Formula & Space group & Case & experiment & Theory & Remark & Result \\
\hline
HfWTi2O8 & Cmmm & (010) surface, 10.0 Å film & - & r2SCAN+D3(BJ)-ATM & - & calculated bandgap 0.00 eV \\
Sn4Pt2Mn & R-3m, #166 & - & - & r2SCAN & - & average DOS within approximately ±0.4 eV of the Fermi level 0.324 states/eV per atom; DOS spin polarization near EF 3.56 %; largest on-site spin moment 4.050 Bohr magnetons \\
WPdNi2Ge2 & P4mm & - & - & r2SCAN & - & unit-cell edge length a 3.614 angstrom; unit cell dimension c 6.228 angstrom \\
BaCo2F6 & P-31m & (11-20) surface, 10.6 Å film & - & PBEsol & - & ionization potential 4.85 eV \\
CuSiO3 & Pmma, #51 & Nb atom occupying a Si lattice site, 25% Nb-doped & - & GAM & not the ground state & net spin magnetization integrated over the cell 2.999 Bohr magnetons; largest on-site spin moment 0.474 Bohr magnetons \\
Y2Zr2O7 & C2/m & (010) surface, 9.4 Å film & - & HSE06 & - & ionization potential 6.80 eV \\
Cu2NaK3As2 & Pm, #6 & neutral As vacancy defect (9-fold site), 32-atom simulation cell & - & r2SCAN & - & calculated maximum bandgap in the neighbourhood of the Fermi energy 0.687 eV; calculated HOMO-LUMO energy gap ΔEHL 0.209 eV \\
TiZr3N4 & I4/mmm, #139 & neutral H at an interstitial site, 32-atom simulation cell & - & HSEsol & - & average DOS within approximately ±0.4 eV of the Fermi level 0.314 states/eV per atom \\
BiSc2S & R-3m, #166 & - & - & LDA & - & average DOS within approximately ±0.2 eV of the Fermi level 0.548 states/eV per atom; mean magnitude of the group velocity on the Fermi surface 4.202 10⁵ m/s \\
Bi2Ca3Sb & P63/mcm, #193 & - & - & SCAN+rVV10 & doubtful: it includes the strain energy of another functional's geometry & formation energy per atom -0.91 eV atom⁻¹ \\
paratellurite (TeO2) & - & - & smallest direct gap 3.79 eV (alpha-TeO2 (paratellurite), powder, diffuse reflectance spectroscopy) & HISS & - & calculated minimum direct band gap 4.723 eV \\
Pt2Sn4Ta2PSe15 & Pm, #6 & intermediate defect pair & - & rVV10 & - & average DOS within approximately ±0.4 eV of the Fermi level 0.354 states/eV per atom; pair interaction energy (negative = attractive) -0.171 eV \\
Ag5BiTe6 & C2/m & - & - & r2SCAN & - & unit-cell edge length a 7.313 angstrom; lattice parameter b 12.58 angstrom; unit cell dimension c 7.331 angstrom; density 7.931 g/cm³; mean nearest-neighbor separation 2.880 angstrom; interaxial angle β in the conventional cell 110.0 ° \\
Zr4FeGa & P4/mcc & neutral Ga interstitial, 24-atom cell & - & r2SCAN & - & average DOS within approximately ±0.4 eV of the Fermi level 1.003 states/eV per atom \\
C15 Cr2Nb & Fd-3m, #227 & Re atom occupying a Cr lattice site, site fraction 1/16 & - & HSE06 & - & substitution energy E_sub -1.52 eV \\
SnInY4C2 & P-6m2, #187 & neutral Y-on-In antisite defect, 32-atom simulation cell & - & r2SCAN+rVV10+SOC & - & average DOS within approximately ±0.4 eV of the Fermi level 0.420 states/eV per atom \\
YAuCuSi2 & I-4m2 & (100) surface, 10.1 Å film & - & PBEsol & - & work function Φ 4.26 eV \\
ZnPdHo2 & P4/mmm, #123 & - & - & SevenNet-l3i5 (machine-learned potential) & - & incompressibility 79 GPa \\
NaMgSO4F & C2/c & - & - & PBEsol & - & strong-absorption onset (α = 10 μm⁻¹) 7.645 eV; optical reflectivity at a wavelength of 589 nm 5.339 %; optical constant n at 589 nm 1.601; extinction coefficient at 589 nm 0.000; optical constant n at 193 nm 1.813; extinction coefficient at 193 nm 0.004 \\
NiCo4Fe5 & P4/m, #83 & (101) surface plane, d_slab = 10.3 Å & - & r2SCAN & - & net spin moment 2.32 μB/atom \\
Ru2Co3Mn & Amm2, #38 & - & - & SevenNet-l3i5 (machine-learned potential) & - & formation energy per atom 0.12 eV atom⁻¹ \\
Bi2STeI2 & Pm, #6 & atomically thin sheet, layer number N = 1 & - & HSE06+D3 & - & calculated minimum direct band gap 2.414 eV \\
In4S3Se3 & C2 & (100) surface, 19.6 Å film & - & HSE06 & - & surface energy 0.31 J m⁻² \\
Al2CoRh & Fm-3m, #225 & neutral Rh vacancy defect, 32-atom simulation cell & - & r2SCAN & - & average DOS within approximately ±0.4 eV of the Fermi level 0.302 states/eV per atom \\
Zn2SrAs2 & - & (100) surface slab, ~8 Å thick, indexed on the ordered crystal's axes & - & PBEsol & - & E_vac − E_CBM 3.67 eV \\
Mo3Nb2Ta & P4/mmm, #123 & (110) surface plane, d_slab = 6.8 Å & - & HSE06 & - & average DOS within approximately ±0.2 eV of the Fermi level 0.911 states/eV per atom \\
Co4WNb & P-3m1, #164 & neutral W-on-Nb antisite defect, 36-atom simulation cell & - & r2SCAN & - & average DOS within approximately ±0.4 eV of the Fermi level 1.405 states/eV per atom \\
CaMgGa2Al & - & (100) film, about 11 Å thick, with Ge for the outermost Al & - & HSE06 & - & work function Φ 3.81 eV \\
In7NP6 & Cm, #8 & As atom occupying a P lattice site (site 3 of 3), site fraction 1/12 & - & HISS & - & calculated maximum bandgap in the neighbourhood of the Fermi energy 0.815 eV; calculated HOMO-LUMO energy gap ΔEHL 0.815 eV \\
β-Li3PO4 & Pmn21, #31 & Br atom occupying an O lattice site (site 3 of 3), site fraction 1/16 & - & PBEsol & - & substitution energy E_sub 6.20 eV \\
Ti3GeN2 & P63/mmc, #194 & As atom occupying a N lattice site, site fraction 1/16 & - & HSE06 & - & average DOS within approximately ±0.4 eV of the Fermi level 0.349 states/eV per atom \\
Co2MoTi3Si3 & Amm2, #38 & (010) surface plane, d_slab = 16.1 Å & - & optPBE-vdW & - & work function Φ 4.23 eV \\